When Ta3WMo3 (R3m, #160) ((0001) in-plane biaxial strain of -2.25%) is calculated with DFT-PBE (remark: doubtful: the k-mesh, or the interpolation on it, may be too coarse), the N(E) within ~0.2 eV of EF is 0.470 states/eV per atom.
When NbZrCN (P4/mmm) (at 8 GPa) is calculated with DFT-PBEsol, the computed E_gap is 0.00 eV.
When FeRu (P4/nmm, #129) ((001) in-plane biaxial strain of -1.5%) is calculated with DFT-PBEsol, the net spin moment is 1.03 μB per atom.
When ZrOS (P213) is measured, the volume is 15.40 Å³/atom (diffraction). When ZrOS (F-43m, #216) is calculated with MACE-MPA-0 (machine-learned potential), the cell volume per atom is 16.1 Å³ per atom.
Measurements on CdS (P63mc) find a band gap of 2.4 eV (bulk). When greenockite (CdS) is calculated with DFT-PBE, the computed E_gap is 1.11 eV.
When CsPbBrI2 perovskite (P4/mmm, #123) is calculated with WC, the computed min. direct gap is 1.320 eV.
We ran DFT (LDA) on Ge2As2Te5 (P-3m1, #164) ((0001) in-plane biaxial strain of +0.8%) and found that its strain energy per atom is 0.888 meV per atom and its mean in-plane stress (negative in compression) is 0.781 GPa.
We ran DFT-PBE on TaSn (P63/mmc) and found that its cell volume per atom is 27.1 Å³ per atom.
We ran DFT-PBEsol on Ga3PAs2 (P3m1) and found that its compression modulus is 74 GPa.
We ran rev-vdW-DF2 on WS3 (Pm-3m) (-2.4% biaxial strain in the (111) plane) and found that its cell volume per atom is 24.9 Å³ per atom.
When ZrSnO4 (C2, #5) ((001) in-plane biaxial strain of +1.5%) is calculated with DFT-PBEsol (remark: doubtful), the direction-averaged hole mass mh (harmonic mean) is 3.287 m_0.
We ran r²SCAN+D3(BJ) on SnGeSSe3 (P3m1) (-1.6% biaxial strain in the (0001) plane) and found that its a-axis length is 3.610 Å, its c-axis length is 12.37 Å, its mass density is 5.473 g/cm³, its average nearest-neighbor distance is 2.574 Å, its smallest first-neighbour distance of selenium is 2.557 Å and its distance from selenium to the furthest atom in its first coordination sphere is 2.651 Å.
In experiments on Zn3P2 (P42/nmc), the volume is 18.59 Å³/atom (diffraction). We ran PET-OMat-S (machine-learned potential) on α-Zn3P2 (P42/nmc, #137) and found that its cell volume per atom is 18.8 Å³ per atom.
We ran PET-OMat-S (machine-learned potential) on Mo3Mn3IrPt (Pm) and found that its cell volume per atom is 13.6 Å³ per atom.
When KNaSeO4 (P-3m1, #164) is calculated with optB88-vdW (remark: doubtful), the direction-averaged hole mass mh (harmonic mean) is 4.308 m_0.
When TiW (Cmmm, #65) (+2% biaxial strain in (001), no Poisson relaxation) is calculated with DFT-PBEsol (remark: without LO-TO splitting), the highest optical phonon frequency at Γ is 217 cm⁻¹.
When TiTaO4 (P-4m2) is calculated with MACE-MPA-0 (machine-learned potential), the cell volume per atom is 10.5 Å³ per atom.
We ran SevenNet-l3i5 (machine-learned potential) on PbCaTi2O6 (P4/mmm) and found that its cell volume per atom is 12.1 Å³ per atom.
We ran DFT-PBEsol on wurtzite BAs (P63mc) and found that its softest optical mode frequency at q = 0 (negative if unstable) is 130.1 cm⁻¹.
When Ru5Cu2Al7 (P4/mmm, #123) ((001) in-plane biaxial strain of +1.6%) is calculated with DFT (r2SCAN), the ε⊥ (normal to the (001) plane) is -1.143 %.
When Co3PO4F3 (R3) is calculated with DFT (r2SCAN), the maximum local spin moment is 2.700 Bohr magnetons.
We ran HSE06@PBE on GeSiO4 (Ima2, #46) (in the SnSiO4 lattice) and found that its computed min. direct gap is 4.430 eV.
We ran DFT-PBEsol on SnGe3 (R3m) (+2% uniaxial strain along [0001]) and found that its a-axis length is 4.159 Å, its c-axis length is 20.90 Å, its mass density is 5.356 g/cm³, its average nearest-neighbor distance is 2.526 Å, its smallest first-neighbour distance of tin is 2.603 Å and its distance from tin to the furthest atom in its first coordination sphere is 2.678 Å.
When W4Se7Te (P3m1, #156) ((0001) in-plane biaxial strain of +2%) is calculated with PBE+D3(BJ), the average electron effective mass is 0.47 m_0.
When InAlNSb (R3m, #160) is calculated with PET-MAD-S 1.6 (machine-learned potential), the polycrystalline shear modulus in the Voigt-Reuss-Hill approximation is 24.65 GPa, the polycrystalline Young's modulus (Hill) is 66.07 GPa, the C11 is 101.5 GPa, the C12 is 46.99 GPa, the C13 is 46.17 GPa and the C33 is 144.5 GPa.
When WMo3S6Se2 (Pm, #6) ([010] axis strained uniaxially by +1%) is calculated with GLLB-SC, the direction-averaged hole mass mh (harmonic mean) is 0.801 m_0.
We ran PET-OMAD-S (machine-learned potential) on Li4NbO4 (I4/m) (+1.5% biaxial strain in the (001) plane) and found that its strain energy per atom is 2.494 meV per atom and its mean in-plane stress (negative in compression) is 2.382 GPa.
When PtPd3Ni2Si3 (Amm2, #38) is calculated with LAK, the N(E) within ~0.2 eV of EF is 0.202 states/eV per atom.
When CrMoN2 (Pmm2, #25) is calculated with RPBE, the N(E) within ~0.2 eV of EF is 0.685 states/eV per atom.
In experiments on K2PtBr6 (Fm-3m), the formation enthalpy is -1040 kJ/mol, or -1.198 eV/atom (single crystal, 298 K). When vacancy-ordered double perovskite K2PtBr6 (Fm-3m, #225) is calculated with DFT-PBEsol, the E_form is -1.14 eV per atom.
When Co2NiCu (P-6m2) is calculated with SevenNet-0 (machine-learned potential), the C44 is 51.90 GPa, the Poisson's ratio (Voigt–Reuss–Hill average) is 0.368, the longitudinal wave velocity of the polycrystalline aggregate is 5.924 km/s, the polycrystalline shear wave velocity is 2.708 km/s and the θD^el is 406.0 K.
We ran GFN1-xTB (tight binding) on HfTi3O8 (Cm, #8) (+2.4% biaxial strain in (010), no Poisson relaxation) (remark: doubtful) and found that its average electron effective mass is 3.18 m_0.